DFT results

- Mg2Pd2Sn (Immm): GGA-PBEsol V/N 18.5 A^3/atom
- Ti3In (I4/mmm), -1% axial strain in the [001] direction: MACE-MPA-0 (machine-learned potential) V/N 18.1 A^3/atom
- Hf2Ti3Pt (R-3m): r²SCAN V/N 18.2 A^3/atom
- Sc2YAl3N6 (P3m1): N12 V/N 10.0 A^3/atom
- In4AsP3 (Pm-3m): HSE06 V/N 21.2 A^3/atom
- Si7C (Pmm2), -0.8% uniaxial strain along [100]: r²SCAN V/N 17.2 A^3/atom
- ScSbCr2O6 (R3): HSE06 (remark: not the ground state) V/N 11.1 A^3/atom
- 2H-barium nickel trioxide, -2% axial strain in the [0001] direction: SevenNet-0 (machine-learned potential) V/N 13.5 A^3/atom; vs measured: unstrained BaNiO3 (P63/mmc): volume = 13.20 Å³/atom (diffraction)
- CGe2Si7 (R3m): r²SCAN V/N 18.7 A^3/atom
- Ti7MnGe4 (C2/m), +0.8% biaxial strain parallel to (001): PET-OMAD-S (machine-learned potential) V/N 15.3 A^3/atom
- NiAs-type CoS (P63/mmc): GGA-PBEsol V/N 11.9 A^3/atom; vs measured: volume = 12.66 Å³/atom (diffraction)
- HgZn4Te5 (I-4m2), under 2 GPa pressure: r²SCAN V/N 28.7 A^3/atom
- ZrAsSe (C2/m): r²SCAN V/N 20.7 A^3/atom
- Hf2SnS6 (P-3m1), under 0.5 GPa pressure: rVV10 V/N 22.7 A^3/atom
- SrPdH6 (R-3m), -1.5% axial strain in the [0001] direction: OFR2 V/N 9.9 A^3/atom
- tantalum(V) oxide (Pmmn), +2% axial strain in the [001] direction: GGA-PBEsol V/N 13.9 A^3/atom; vs measured: unstrained Ta2O5 (Pmmm): volume = 12.73 Å³/atom (diffraction)
- GeSiC2 (P-6m2), under 1.5 GPa pressure: GFN1-xTB (tight binding) (remark: doubtful: it relaxed to a cell whose proportions differ from the given one's by over 8%) V/N 16.9 A^3/atom
- InGa4PAs4 (R3m): GGA-PBEsol V/N 23.2 A^3/atom
- BaSrZn2In2 (P-3m1): SG4 V/N 28.0 A^3/atom
- AgCNS (C2/c): SevenNet-l3i5+D3(BJ) (machine-learned potential) V/N 17.1 A^3/atom; vs measured: volume = 18.00 Å³/atom (293 K, diffraction)
- Ca2N2H (C2/c): AM05 V/N 14.7 A^3/atom
- Ba3SrMg2S6 (Cm): r2SCAN+D4+SOC V/N 27.1 A^3/atom
- AgCoS2 (C2/m): optB88-vdW V/N 17.4 A^3/atom
- Mo2CuAl (I4/mmm): GGA-PBEsol V/N 14.2 A^3/atom